Computed values

Within r2SCAN, the AgCuSn (001) surface in I4/mmm, #139 (d_slab = 19.9 Å) is found to have a calculated band gap of 0.00 eV.
Zn2PBr in P3m1, #156 was studied in HSE06, where its calculated band gap equals 0.76 eV.
Within r2SCAN+SOC, RuCuAl4 in P4/nmm, #129 is found to have a calculated band gap of 0.00 eV.
In the lab, bulk InTe (I4/mcm) shows a band gap of 0.22 eV (polycrystal, optical absorption). Within HSEsol, the (101) surface of indium(II) telluride (InTe) in I4/mcm, #140 (d_slab = 5.4 Å) is found to have a calculated band gap of 0.98 eV.
A (001) thin film of In2Sn (~7 Å thick ({110} of the parent tetragonal lattice), outermost In replaced by Mg) was studied in PBEsol, where its calculated band gap equals 0.00 eV.
Sc2TiN3 in Immm was studied in PBE, where its calculated band gap equals 0.00 eV.
Within HSE06@PBE, WSeTe in Pnma, #62 is found to have a calculated band gap of 1.17 eV.
In the lab, bulk Te (P3121) shows a band gap of 0.34 eV (300 K). the trigonal tellurium (10-11) surface in P3221, #154 (d_slab = 8.5 Å) was studied in HSE06+D3(BJ), where its calculated band gap equals 0.00 eV.
Measurements on bulk GeO2 (hexagonal, quartz type, P3121) find a band gap of 6.6 eV. the hexagonal germanium(IV) oxide (0001) surface (d_slab = 7.6 Å) was studied in revTPSS, where its calculated band gap equals 3.04 eV.
Within HSE06@PBE, a sheet of W2Se3Te in C2/m (2 layers) is found to have a calculated band gap of 1.67 eV.
Nb6BiSb in Pm-3, #200 was studied in r2SCAN, where its calculated band gap equals 0.00 eV.
Within PBE+D3(BJ), ordered AlTe0.5Se0.5 in R3m, #160 is found to have a calculated band gap of 0.83 eV.
Within PBE, the (100) surface of FeNi4 in C2/m (7.2 Å film) is found to have a calculated band gap of 0.00 eV.
When bulk Ti (hexagonal) is measured, the band gap is 0 eV (a metal, no gap). the face-centered cubic titanium (001) surface (d_slab = 14.2 Å) was studied in r2SCAN, where its calculated band gap equals 0.00 eV.
Ga2Al4AsP2Sb3 in Pm, #6 was studied in PBEsol, where its calculated band gap equals 0.32 eV.
As measured, BP (F-43m) has a band gap of 2.0 eV (adamantine, 300 K). Within PW91, zinc blende boron monophosphide is found to have a calculated band gap of 1.41 eV.
The (10-10) surface of GaAl5N6 in P31m (9.4 Å film) was studied in HSE06@PBE, where its calculated band gap equals 4.12 eV.
the ordered Sn0.25Si0.75 (11-20) surface in R3m, #160 (6.1 Å thick hydrogen-passivated film) was studied in HSEsol, where its calculated band gap equals 2.03 eV.
In the lab, bulk MgSiN2 (wurtzite-type superstructure, orthorhombic, Pna21) shows a band gap of 5.6 eV (powder, X-ray absorption and emission spectroscopy). Within PBE, the chalcopyrite magnesium silicon nitride (110) surface (d_slab = 6.5 Å) is found to have a calculated band gap of 2.29 eV.
Experiment gives bulk CsI3 (Pnma) a band gap of 1.79 eV (single crystal). The (001) surface of caesium triiodide (CsI3) in Pnma, #62 (d_slab = 5.0 Å) was studied in r2SCAN, where its calculated band gap equals 2.37 eV.
the TiGeO4 (100) surface in Cmmm, #65 (d_slab = 9.6 Å) was studied in PW91, where its calculated band gap equals 1.03 eV.
In4Sb3N in P-43m, #215 was studied in rev-vdW-DF2, where its calculated band gap equals 0.00 eV.
Within PBE, the ScInS3 (010) surface in Cm, #8 (d_slab = 3.8 Å) is found to have a calculated band gap of 2.15 eV.
Within PBE, the ScTaPd2Sn2 (11-20) surface in R3m, #160 (d_slab = 8.9 Å) is found to have a calculated band gap of 0.00 eV.
the Fe5Co2 (110) surface in C2/m, #12 (d_slab = 7.7 Å) was studied in PBEsol, where its calculated band gap equals 0.00 eV.
Mn3S2Se in Immm was studied in LDA, where its calculated band gap equals 0.00 eV.
Within revPBE, the ordered Hf0.5Ti0.5Si (010) surface in P21/m, #11 (d_slab = 3.7 Å) is found to have a calculated band gap of 0.00 eV.
the beta-trigermanium tetranitride (0001) surface in P63/m, #176 (d_slab = 4.7 Å) was studied in PBE+D3, where its calculated band gap equals 0.32 eV.
As measured, InBr (Cmcm) has a band gap of 2.13 eV (an indirect exciton gap, at 2 K, by wavelength-modulated absorption, on a single crystal). Within HSE06@PBE, an isolated sheet of indium monobromide (InBr) in Cmcm, #63 (layer count 3) is found to have a calculated band gap of 1.75 eV.
In experiments on bulk HgSe (F-43m), the band gap is 0.0 eV (zero-gap material). Within WC, the zinc blende mercury(II) selenide (110) surface in F-43m, #216 (d_slab = 10.9 Å) is found to have a calculated band gap of 0.53 eV.
In experiments on Cu2O (Pn-3m), the band gap is 2.2 eV (direct). red copper oxide (Cu2O) in Pn-3m, #224 was studied in HSE03, where its calculated band gap equals 1.66 eV.
An isolated sheet of ordered PtSe1.25S0.75 was studied in optB88-vdW, where its calculated band gap equals 1.42 eV.